Crystal; Space group; experimental value; Theory; Volume per atom [Å³ per atom]
ClO₂Rb; #63; -; PBEsol; 19.8
Ba4As2Se; Fd-3m; -; PBEsol+D3(BJ); 41.9
anticotunnite lithium sulfide; -; Li2S (Fm-3m): volume 15.62 Å³/atom (diffraction); PBEsol; 14.0
AgCd2GaSe4; I-42m; -; MACE-MPA-0 (machine-learned potential); 28.0
NbPTi₂; #63; -; MACE-MPA-0 (machine-learned potential); 15.5
AsGaInN; #26; -; r2SCAN+D4; 18.5
SrAuCuSi2; I-4m2; -; PET-OMAD-S (machine-learned potential); 18.1
N₃TaZr; #62; -; PET-OMAD-S (machine-learned potential); 10.5